[r²SCAN] DyGaSn (P63/mmc), (10-12) surface: work function = 4.08 eV
[HSE06] BiInSe2 (R-3m): net moment = 0.00 μB per atom
[r²SCAN+rVV10] rhombohedral KAl3SnP4 (11-26) (R3m) (remark: may be polar): surface energy = 1.06 J/m²
[r²SCAN] orthorhombic Nb5Ni2B5 (Cmcm): volume = 11.2 Å³ per atom
[r²SCAN] hexagonal NaW2N3 (P63/mmc): net moment = 0.00 μB per atom
[r²SCAN] hexagonal Mo2Os7C (P-6m2): density = 18.95 g/cm³, energy above competing phases = 82 meV/atom, cohesive energy = 7.55 eV/atom, states at Fermi level = 0.56 per eV per atom
[r²SCAN] monoclinic AlSb7O19 (C2), no spin: density = 6.50 g/cm³, cohesive energy = 4.40 eV/atom
[r²SCAN+rVV10] tetragonal WIrGe3 (P-4c2): bulk modulus = 174 GPa
[r²SCAN] KNa2Pb3Mg3In3Se12 (I222), (010) surface: ionization potential = 6.17 eV
[r²SCAN] rhombohedral CaLa2Si2S2 (R-3m): bulk modulus = 74 GPa
[r²SCAN] orthorhombic Rh2Pt (Immm): root-mean-square Fermi velocity = 5.12 10⁵ m/s, plasma frequency along a = 8.77 eV, plasma frequency along b = 8.34 eV, plasma frequency along c = 8.51 eV
[r²SCAN] cubic Si3(BO3)4 (I-43d): shear modulus = 13 GPa, Young's modulus = 33 GPa
[r²SCAN+U] stannite-type Cu2FeGeS4: bulk modulus = 81 GPa
[r²SCAN] rhombohedral LiBO2 (lithium metaborate) (R-3m): net moment = 0.00 μB per atom
[r²SCAN+U] monoclinic Na4NiO3 (P21/c): volume = 14.0 Å³ per atom
[HSE06] LiLu2O2(BO3) (Pbam): calculated least direct gap = 5.54 eV, density = 6.95 g/cm³, energy above competing phases = 90 meV/atom
[r²SCAN] tetragonal V8O (P42/mnm): net moment = 0.00 μB per atom
[r²SCAN, of the electrons alone, at long wavelengths] monoclinic SrB2O4 (strontium metaborate) (C2): birefringence = 0.145, refractive index = 1.627 [measured: SrB2O4 (Pbcn): refractive index 1.66 (powder, at 589 nm, greatest principal value, grain immersion)]
[r²SCAN] tetragonal SrSn2Bi (P4/mmm): net moment = 0.00 μB per atom
[phonons alone in r²SCAN, at 300 K] trigonal CaMgZn4Al4Ge4 (P3m1): mean free path of electrons at 300 K in r2SCAN = 20.8 nm
[r²SCAN] rhombohedral Co2Sn3Se3 (10-11) (R-3), no spin: work function = 4.50 eV
[r²SCAN] orthorhombic Rb2Bi (Pnma): net moment = 0.00 μB per atom
[r²SCAN] tetragonal Mg8CuAg2In3 (P4/mmm): density = 4.77 g/cm³, energy above competing phases = 36 meV/atom, cohesive energy = 2.30 eV/atom, states at Fermi level = 0.35 per eV per atom
[r²SCAN, from the Fermi surface] Ba2ZrNbO6 (Fm-3m): mean plasma frequency = 3.42 eV
[r²SCAN+rVV10] trigonal MgZn2As2 (P-3m1): shear modulus = 37 GPa, Young's modulus = 96 GPa
[r²SCAN] orthorhombic ScHf2N2 (Immm): volume = 14.0 Å³ per atom
[r²SCAN, intrinsic part, bands filled at 300 K] Ta10Ga5GeC2 (Pmma): spin Hall conductivity in r2SCAN with the spin along its own flow = 44 ħ/e S/cm, spin Hall conductivity in r2SCAN = -1518 ħ/e S/cm
[HSE06] monoclinic SmTm9Bi2Pt2Sn7Ge2SiO42 (C2/m) (remark: 4f levels left out): calculated band gap = 4.59 eV
[a learned potential] trigonal Sn3AsTe2 (P-3m1): height above the crystal of the lowest other structure that a search finds, as a learned potential, and not DFT, relaxes both = 10 meV per atom
[r²SCAN+rVV10] Bi2O3 (P-421c): shear modulus = 34 GPa, Young's modulus = 80 GPa [measured: Bi2O3 (β (tetragonal)): Young's modulus 90 GPa (490 nm film on fused quartz, (021) oriented, nanoindentation)]
[r²SCAN] rhombohedral HoBO3 (R-3c): shear modulus = 63 GPa, Young's modulus = 168 GPa
[r²SCAN] tetragonal AgCu2TaTe4 (P-42m): shear modulus = 17 GPa, Young's modulus = 43 GPa